strontium lead titanium oxide (SrPbTi2O6) (P4/mmm, No. 123)
functional: DFT (PBEsol)
Voigt–Reuss–Hill shear modulus: 107.9 GPa
aggregate Young's modulus Y (VRH): 271.8 GPa
elastic stiffness c11: 333.7 GPa
elastic stiffness c12: 115.2 GPa
elastic stiffness c13: 115.9 GPa

cadmium zinc telluride (Cd3ZnTe4) (P-43m, No. 215)
functional: PBEsol+D3(BJ)
Voigt–Reuss–Hill shear modulus: 15.74 GPa
aggregate Young's modulus Y (VRH): 42.63 GPa
elastic stiffness c11: 61.23 GPa
elastic stiffness c12: 42.55 GPa
elastic stiffness c44: 22.33 GPa

yttrium lanthanum aluminum oxide (YLaAl2O6) (P-3m1, No. 164)
functional: MACE-MPA-0 (machine-learned potential)
Voigt–Reuss–Hill shear modulus: 35.48 GPa
aggregate Young's modulus Y (VRH): 98.58 GPa
elastic stiffness c11: 149.7 GPa
elastic stiffness c12: 137.6 GPa
elastic stiffness c13: 133.7 GPa
elastic stiffness c33: 268.8 GPa

bismuth gallium oxide (BiGaO3) (R3c, No. 161)
functional: DFT-LDA
Voigt–Reuss–Hill shear modulus: 57.06 GPa
aggregate Young's modulus Y (VRH): 150.8 GPa
elastic stiffness c11: 270.9 GPa
elastic stiffness c12: 147.7 GPa
elastic stiffness c13: 68.10 GPa

cadmium sulfide (CdS) (P63mc, No. 186), lattice fixed to that of CdSe
functional: PET-MAD-S 1.6 (machine-learned potential)
Voigt–Reuss–Hill shear modulus: 19.58 GPa
aggregate Young's modulus Y (VRH): 48.51 GPa
elastic stiffness c11: 60.32 GPa
elastic stiffness c12: 20.06 GPa
elastic stiffness c13: 14.42 GPa
elastic stiffness c33: 60.29 GPa
observed: unstrained CdS (B4 (α-ZnS type), P63mc): C12 = 52.08 GPa (300 K); unstrained CdS (P63mc): Young's modulus = 41 GPa (polycrystal, 298 K), C11 = 90.7 GPa; unstrained CdS (hexagonal, P63mc): shear modulus = 15 GPa (293 K, polycrystal average from single-crystal data), C13 = 46.2 GPa (single crystal, constant electric field), C33 = 93.8 GPa (single crystal, constant electric field)

magnesium cadmium copper oxide (MgCdCu2O4) (P3m1, No. 156)
functional: SevenNet-0 (machine-learned potential)
Voigt–Reuss–Hill shear modulus: 12.15 GPa
aggregate Young's modulus Y (VRH): 35.22 GPa
elastic stiffness c11: 126.9 GPa
elastic stiffness c12: 119.7 GPa
elastic stiffness c13: 97.15 GPa
elastic stiffness c33: 162.5 GPa

wurtzite GaN (P63mc, No. 186)
functional: GFN1-xTB (tight binding)
Voigt–Reuss–Hill shear modulus: 52.91 GPa
aggregate Young's modulus Y (VRH): 134.4 GPa
elastic stiffness c11: 175.4 GPa
elastic stiffness c12: 64.31 GPa
elastic stiffness c13: 49.34 GPa
elastic stiffness c33: 201.2 GPa
observed: shear modulus = 121 GPa (hexagonal, Voigt average of measured single-crystal stiffnesses), Young's modulus = 287 GPa (wurtzite), C11 = 390 GPa (wurtzite), C12 = 145 GPa (298 K), C13 = 110 GPa (wurtzite, 298 K), C33 = 398 GPa (wurtzite, single crystal, bulk)

barium tin lead oxide (Ba2SnPbO6) (P4/mmm, No. 123)
functional: SevenNet-l3i5 (machine-learned potential)
Voigt–Reuss–Hill shear modulus: 71.58 GPa
aggregate Young's modulus Y (VRH): 178.0 GPa
Poisson's ratio (Voigt–Reuss–Hill average): 0.244
isotropic aggregate V_P: 5.343 km/s
v_t (polycrystal): 3.111 km/s
Debye temperature (elastic): 410.9 K

Co3Ni5Si8 (Pm)
functional: GFN1-xTB (tight binding)
Voigt–Reuss–Hill shear modulus: 50.93 GPa
aggregate Young's modulus Y (VRH): 133.7 GPa
Poisson's ratio (Voigt–Reuss–Hill average): 0.313
isotropic aggregate V_P: 5.838 km/s
v_t (polycrystal): 3.046 km/s
Debye temperature (elastic): 430.0 K

IrNi3GeSi3 (Pm)
functional: SevenNet-l3i5 (machine-learned potential)
Voigt–Reuss–Hill shear modulus: 48.24 GPa
aggregate Young's modulus Y (VRH): 132.1 GPa
Poisson's ratio (Voigt–Reuss–Hill average): 0.369
isotropic aggregate V_P: 5.307 km/s
v_t (polycrystal): 2.414 km/s
Debye temperature (elastic): 343.1 K

scandium gallium nitride (Sc2GaN3) (Immm, No. 71), lattice fixed to that of Sc2InN3
functional: DFT (PBEsol)
Voigt–Reuss–Hill shear modulus: 80.11 GPa
aggregate Young's modulus Y (VRH): 202.1 GPa

indium gallium sulfide (InGaS3) (P63/mmc, No. 194)
functional: PET-MAD-S 1.6 (machine-learned potential)
Voigt–Reuss–Hill shear modulus: 28.85 GPa
aggregate Young's modulus Y (VRH): 77.30 GPa
elastic stiffness c11: 113.9 GPa
elastic stiffness c12: 81.57 GPa
elastic stiffness c13: 47.71 GPa
elastic stiffness c33: 141.9 GPa

cesium rubidium bromide (CsRbBr8) (Pc, No. 7)
functional: PET-OMat-S (machine-learned potential)
Voigt–Reuss–Hill shear modulus: 2.24 GPa
aggregate Young's modulus Y (VRH): 5.76 GPa
Poisson's ratio (Voigt–Reuss–Hill average): 0.286
isotropic aggregate V_P: 1.474 km/s
v_t (polycrystal): 0.807 km/s
Debye temperature (elastic): 77.45 K

Se3TeZn4 (P-43m, No. 215)
functional: Stillinger-Weber (force field)
Voigt–Reuss–Hill shear modulus: 32.85 GPa
aggregate Young's modulus Y (VRH): 85.56 GPa
elastic stiffness c11: 106.4 GPa
elastic stiffness c12: 55.09 GPa
elastic stiffness c44: 38.77 GPa

manganese selenide (MnSe) (Cmc21, No. 36)
functional: DFT (PBEsol)
Voigt–Reuss–Hill shear modulus: 10.95 GPa
aggregate Young's modulus Y (VRH): 30.67 GPa
largest local magnetic moment (spin contribution): 3.891 μ_B
Poisson's ratio (Voigt–Reuss–Hill average): 0.401
isotropic aggregate V_P: 3.705 km/s
v_t (polycrystal): 1.508 km/s

ScBi (Fm-3m), on the lattice of ScSb
functional: PET-OMat-S (machine-learned potential)
Voigt–Reuss–Hill shear modulus: 29.76 GPa
aggregate Young's modulus Y (VRH): 78.83 GPa
elastic stiffness c11: 171.2 GPa
elastic stiffness c12: 26.53 GPa
elastic stiffness c44: 14.81 GPa

RbI (Pm-3m), on the lattice of CsI
functional: MS2
remark: doubtful: the smearing may have much effect on the result
Voigt–Reuss–Hill shear modulus: 2.68 GPa
aggregate Young's modulus Y (VRH): 7.08 GPa
elastic stiffness c11: 14.66 GPa
elastic stiffness c12: 2.66 GPa
Poisson's ratio (Voigt–Reuss–Hill average): 0.323
observed: unstrained RbI (NaCl structure, Fm-3m): shear modulus = 5.03 GPa (polycrystal, 298 K, Voigt-Reuss-Hill average of single-crystal constants, from single-crystal elastic constants), Young's modulus = 13.04 GPa (polycrystal, 298 K, Voigt-Reuss-Hill average of single-crystal constants, from single-crystal elastic constants), Poisson's ratio = 0.304 (polycrystal, 298 K, Voigt-Reuss-Hill average of single-crystal constants, from single-crystal elastic constants)

GeSiW (Cm, No. 8)
functional: PET-OMat-S (machine-learned potential)
Voigt–Reuss–Hill shear modulus: 137.5 GPa
aggregate Young's modulus Y (VRH): 331.7 GPa
Poisson's ratio (Voigt–Reuss–Hill average): 0.206
isotropic aggregate V_P: 5.853 km/s
v_t (polycrystal): 3.562 km/s
Debye temperature (elastic): 480.1 K

CGeNbSi (P3m1, No. 156)
functional: PET-OMAD-S (machine-learned potential)
Voigt–Reuss–Hill shear modulus: 50.00 GPa
aggregate Young's modulus Y (VRH): 132.0 GPa
elastic stiffness c11: 204.0 GPa
elastic stiffness c12: 137.5 GPa
elastic stiffness c13: 46.52 GPa
elastic stiffness c33: 236.2 GPa

BIn2LaO6 (R32, No. 155)
functional: MACE-MPA-0 (machine-learned potential)
Voigt–Reuss–Hill shear modulus: 17.92 GPa
aggregate Young's modulus Y (VRH): 50.64 GPa
elastic stiffness c11: 144.4 GPa
elastic stiffness c12: 117.3 GPa
elastic stiffness c13: 57.18 GPa
elastic stiffness c33: 137.6 GPa

magnesium zinc telluride (Mg3Zn5Te8) (Pm, No. 6)
functional: MACE-MPA-0 (machine-learned potential)
Voigt–Reuss–Hill shear modulus: 17.38 GPa
aggregate Young's modulus Y (VRH): 45.81 GPa
Poisson's ratio (Voigt–Reuss–Hill average): 0.318
isotropic aggregate V_P: 3.739 km/s
v_t (polycrystal): 1.933 km/s
Debye temperature (elastic): 203.6 K

CO6Ti2 (C222, No. 21)
functional: SevenNet-0 (machine-learned potential)
Voigt–Reuss–Hill shear modulus: 22.07 GPa
aggregate Young's modulus Y (VRH): 61.42 GPa

nickel gallium silicide (Ni6GaSi2) (P-62m, No. 189)
functional: PET-OMat-S (machine-learned potential)
Voigt–Reuss–Hill shear modulus: 74.64 GPa
aggregate Young's modulus Y (VRH): 197.6 GPa
elastic stiffness c11: 307.1 GPa
elastic stiffness c12: 152.9 GPa
elastic stiffness c13: 146.9 GPa
elastic stiffness c33: 209.1 GPa

AsIMgZn (P3m1, No. 156)
functional: SevenNet-0 (machine-learned potential)
Voigt–Reuss–Hill shear modulus: 6.90 GPa
aggregate Young's modulus Y (VRH): 19.18 GPa
elastic stiffness c11: 44.33 GPa
elastic stiffness c12: 29.53 GPa
elastic stiffness c13: 17.39 GPa
elastic stiffness c33: 44.09 GPa

H2KO3PSe (Cm, No. 8)
functional: DFT (PBEsol)
Voigt–Reuss–Hill shear modulus: 14.44 GPa
aggregate Young's modulus Y (VRH): 35.96 GPa
Poisson's ratio (Voigt–Reuss–Hill average): 0.245
isotropic aggregate V_P: 3.908 km/s
v_t (polycrystal): 2.270 km/s

cerium copper tin hydride (CeCuSnH) (P-3m1, No. 164)
functional: SevenNet-l3i5+D3(BJ) (machine-learned potential)
Voigt–Reuss–Hill shear modulus: 31.81 GPa
aggregate Young's modulus Y (VRH): 84.81 GPa
elastic stiffness c11: 148.4 GPa
elastic stiffness c12: 74.92 GPa
elastic stiffness c13: 70.43 GPa
elastic stiffness c33: 81.71 GPa

rock salt MgO
functional: DFT (PBE)
Voigt–Reuss–Hill shear modulus: 117.2 GPa
aggregate Young's modulus Y (VRH): 278.6 GPa
elastic stiffness c11: 267.3 GPa
elastic stiffness c12: 89.95 GPa
elastic stiffness c44: 141.3 GPa
observed: shear modulus = 130 GPa (rock salt, 293 K), Young's modulus = 310 GPa (NaCl type, polycrystal), C11 = 297 GPa (rocksalt, quoted experiment), C12 = 96 GPa, C44 = 156.2 GPa (single crystal, ultrasonic)

CMnN2Ti2 (P3m1, No. 156)
functional: MACE-MPA-0 (machine-learned potential)
Voigt–Reuss–Hill shear modulus: 144.1 GPa
aggregate Young's modulus Y (VRH): 338.0 GPa
elastic stiffness c11: 398.4 GPa
elastic stiffness c12: 87.16 GPa
elastic stiffness c13: 76.63 GPa
elastic stiffness c33: 289.9 GPa

As3In4P (P-43m, No. 215)
functional: DFT (PBE)
Voigt–Reuss–Hill shear modulus: 26.47 GPa
aggregate Young's modulus Y (VRH): 67.71 GPa
elastic stiffness c11: 74.35 GPa
elastic stiffness c12: 39.46 GPa
elastic stiffness c44: 35.01 GPa

trigonal Se
functional: r2SCAN meta-GGA
Voigt–Reuss–Hill shear modulus: 7.74 GPa
aggregate Young's modulus Y (VRH): 19.65 GPa
elastic stiffness c11: 13.45 GPa
elastic stiffness c12: 5.39 GPa
elastic stiffness c13: 13.80 GPa
observed: shear modulus = 6.46 GPa (gray), Young's modulus = 24 GPa, C11 = 18.7 GPa (hexagonal, single crystal, 300 K), C12 = 7.1 GPa (hexagonal, single crystal, 300 K), C13 = 26.2 GPa (hexagonal, single crystal, 300 K)

As3In5Sb2 (I-4m2, No. 119)
functional: DFT (PBEsol)
remark: doubtful
Voigt–Reuss–Hill shear modulus: 22.71 GPa
aggregate Young's modulus Y (VRH): 59.13 GPa
elastic stiffness c11: 83.49 GPa
elastic stiffness c12: 26.96 GPa
elastic stiffness c13: 39.27 GPa
elastic stiffness c33: 69.37 GPa

AlAs6BIn4 (P3m1, No. 156)
functional: PET-OMAD-S (machine-learned potential)
Voigt–Reuss–Hill shear modulus: 24.39 GPa
aggregate Young's modulus Y (VRH): 64.48 GPa
elastic stiffness c11: 86.72 GPa
elastic stiffness c12: 47.05 GPa
elastic stiffness c13: 37.50 GPa
elastic stiffness c33: 128.8 GPa